Simulation summary

r2SCAN+U predicts that Rb2CeF6 in Cmcm, No. 63 has an enthalpy of formation of -3.6 eV/atom.

r2SCAN+rVV10 gives RbNaTe in P4/nmm, No. 129 an enthalpy of formation of -1.2 eV/atom.

HSE06 hybrid DFT gives thallium metaperiodate in I41/a, No. 88 an enthalpy of formation of -0.2 eV/atom.

r2SCAN+U predicts that NaFeCrO4 in Pc, No. 7 has an enthalpy of formation of -1.9 eV/atom.

DFT (PBE) predicts that LuCoC2 in Amm2, No. 38 has an enthalpy of formation of -0.3 eV/atom.

DFT (PBE) gives Li5CuO2(O2)3 in Amm2, No. 38 an enthalpy of formation of -1.1 eV/atom.

vdW-DF-cx gives bismuth oxyselenide in I4/mmm, No. 139 an enthalpy of formation of -1.1 eV/atom. When it is measured, the formation enthalpy is -437.7 kJ/mol, or -0.9072 eV/atom (298 K, temperature dependence of measured decomposition pressure).

r2SCAN+rVV10 predicts that CsRuCl6 in R-3m, No. 166 has an enthalpy of formation of -1.2 eV/atom.

r2SCAN meta-GGA predicts that HfV2Sn in Fm-3m, No. 225 has an enthalpy of formation of -0.3 eV/atom.

r2SCAN meta-GGA gives ordered Rb0.5Na0.5VO3 in P-4, No. 81 an enthalpy of formation of -2.5 eV/atom.

r2SCAN meta-GGA gives LaVO4 in Cmcm an enthalpy of formation of -3.3 eV/atom.

r2SCAN+rVV10 gives iron(III) oxychloride in Pca21, No. 29 an enthalpy of formation of -1.4 eV/atom. As measured, FeOCl (Pmmn) has a formation enthalpy of -414.2 kJ/mol (powder, 298 K, calorimetry).

r2SCAN+rVV10 predicts that AcPtBi in R3m has an enthalpy of formation of -1.1 eV/atom.

r2SCAN+rVV10 gives NaCdBr3 in R-3, No. 148 an enthalpy of formation of -1.3 eV/atom.

r2SCAN meta-GGA predicts that La3MnAs3O in R3m has an enthalpy of formation of -1.9 eV/atom.

r2SCAN+U gives LaFeSiO5 in C2/c an enthalpy of formation of -3.0 eV/atom.

HSE06+D3 predicts that BaPb2I3Cl3 in P-6 has an enthalpy of formation of -1.5 eV/atom.

r2SCAN meta-GGA predicts that Cs2NaSb in F-43m, No. 216 has an enthalpy of formation of -0.5 eV/atom.

DFT (PBE) gives CeTa2O6 in P-1 an enthalpy of formation of -2.9 eV/atom.

r2SCAN+U predicts that disilver chromate in I-42d, No. 122 has an enthalpy of formation of -1.1 eV/atom. Experimentally, Ag2CrO4 (Pnma) has a formation enthalpy of -731.5 kJ/mol (298 K, Barin's thermochemical tables).

r2SCAN+U predicts that manganese(IV) fluoride in Cmce, No. 64 has an enthalpy of formation of -2.4 eV/atom. Experimentally, MnF4 (phase not stated) has a formation enthalpy of -1108 kJ/mol (298 K).

r2SCAN meta-GGA gives SrEuOs4P4 in P4/mmm, No. 123 an enthalpy of formation of -0.8 eV/atom.

r2SCAN+rVV10 predicts that NiMnI in P-3m1, No. 164 has an enthalpy of formation of -0.2 eV/atom.

r2SCAN meta-GGA predicts that divanadium phosphide in P-62m, No. 189 has an enthalpy of formation of -0.8 eV/atom.